Computed values

ordered Ge₀.₅Si₃.₅C [Cm] by DFT (PBEsol) → mean atomic volume 16 Å³/atom
PrSF [P4/nmm] by PET-OMat-S+D3(BJ) (machine-learned potential) → mean atomic volume 18 Å³/atom [observed: volume 18.13 Å³/atom (diffraction)]
ordered BaPt₂As₀.₂₅P₀.₇₅ [C222] by OFR2 → mean atomic volume 26 Å³/atom
MgSnN₂ [Pna2₁] by PET-OMat-S (machine-learned potential) → mean atomic volume 14 Å³/atom
Ni₇PdAu₆Al₂ [C2] by EAM (force field) → mean atomic volume 14 Å³/atom
Mg₃Rh₂NiIn₃ [P6̄2m] by DFT (PBEsol) → mean atomic volume 17 Å³/atom
ScRu4Sn6 [I-42m] by SevenNet-l3i5 (machine-learned potential) → mean atomic volume 21 Å³/atom
Mg₆TeSe₅ [C2/m] by LAK → mean atomic volume 22 Å³/atom
CaBi2F8 [I4/mmm] by DFT (r2SCAN) → mean atomic volume 16 Å³/atom
IrZn₈ [I4/mmm] by DFT (r2SCAN) → mean atomic volume 14 Å³/atom
KInS [Cmcm] by PET-OMAD-S (machine-learned potential) → mean atomic volume 29 Å³/atom
CaRhSb₂ [P4/nmm] by DFT (r2SCAN) → mean atomic volume 24 Å³/atom